[PET-OMat-S (machine-learned potential)] cubic V₂Ti (space group Fd3̄m, cubic), +1.5% uniaxial strain along [111]: mean atomic volume = 15.0 A^3/atom
[MACE-MPA-0 (machine-learned potential)] orthorhombic GeSi₃O₈ (space group Cmmm, orthorhombic), +1% biaxial strain in the (001) plane: mean atomic volume = 8.6 A^3/atom
[MACE-MPA-0 (machine-learned potential)] orthorhombic Ru₂NbSr₃O₉ (space group Cmmm, orthorhombic), -1% biaxial strain in the (001) plane: mean atomic volume = 12.9 A^3/atom
[PET-OMat-S (machine-learned potential)] monoclinic Ni₄Si₃Ge (space group Pm, monoclinic): mean atomic volume = 12.5 A^3/atom
[PBE+U] Gd2Co12P7 (space group P-6): mean atomic volume = 12.1 A^3/atom
[SevenNet-0 (machine-learned potential)] orthorhombic VCoSe₄ (space group Cmmm, orthorhombic): mean atomic volume = 19.3 A^3/atom
[PBE] WNi2Al (space group Fm-3m): mean atomic volume = 12.9 A^3/atom
[r2SCAN+D3(BJ)] molybdenum: mean atomic volume = 15.4 A^3/atom [experiment: volume = 15.58 Å³/atom (diffraction)]
[MACE-MPA-0 (machine-learned potential)] tetragonal GeSiO₄ (space group I4₁md, tetragonal): mean atomic volume = 8.9 A^3/atom
[r²SCAN] InAlN2 (space group Cm), -1.2% biaxial strain in the (100) plane: mean atomic volume = 12.6 A^3/atom
[PBEsol] In2GaAlSb4 (space group R3m): mean atomic volume = 31.8 A^3/atom
[PET-MAD-S 1.6 (machine-learned potential)] YInAl2N4 (space group P2/m): mean atomic volume = 10.8 A^3/atom
[PBEsol] tetragonal CdKSb (space group P4/nmm, tetragonal), -0.75% uniaxial strain along [110]: mean atomic volume = 31.0 A^3/atom
[PBEsol] IrCo3GeSi3 (space group R3), at 4.5 GPa: mean atomic volume = 11.4 A^3/atom
[PBE] orthorhombic FeSeS (space group Pmn2₁, orthorhombic): mean atomic volume = 15.3 A^3/atom
[MACE-MPA-0 (machine-learned potential)] orthorhombic MnLaSi₂ (space group Cmcm, orthorhombic), -1% biaxial strain in the (010) plane: mean atomic volume = 18.8 A^3/atom [experiment: unstrained MnLaSi2 (Cmcm): volume = 18.86 Å³/atom (293 K, diffraction)]
[Stillinger-Weber (force field)] trigonal Hg₃CdS₂Se₂ (space group P3m1, trigonal): mean atomic volume = 26.5 A^3/atom
[SevenNet-l3i5 (machine-learned potential)] orthorhombic GaInTe₂ (space group I222, orthorhombic), at 4 GPa: mean atomic volume = 27.4 A^3/atom
[MACE-MPA-0 (machine-learned potential)] orthorhombic Nb₂LiO₅ (space group Cmmm, orthorhombic), +2.25% uniaxial strain along [010] (remark: doubtful: it relaxed to a cell whose proportions differ from the given one's by over 8%): mean atomic volume = 12.9 A^3/atom
[PBE] hexagonal MoZrN₂ (space group P6̄m2, hexagonal): mean atomic volume = 11.3 A^3/atom
[PBE] rhombohedral Ca₂AsI (space group R3̄m, rhombohedral): mean atomic volume = 31.7 A^3/atom [experiment: volume = 31.10 Å³/atom (diffraction)]
[MACE-MPA-0 (machine-learned potential)] rhombohedral Al₂CoFeAs₂ (space group R3̄m, rhombohedral), -2% biaxial strain in the (11-20) plane: mean atomic volume = 14.7 A^3/atom
[r²SCAN] trigonal Mg₂PbN₂ (space group P3̄m1, trigonal): mean atomic volume = 14.5 A^3/atom
[MACE-MPA-0 (machine-learned potential)] c-zirconium(IV) nitride: mean atomic volume = 11.1 A^3/atom [experiment: volume = 10.94 Å³/atom (diffraction)]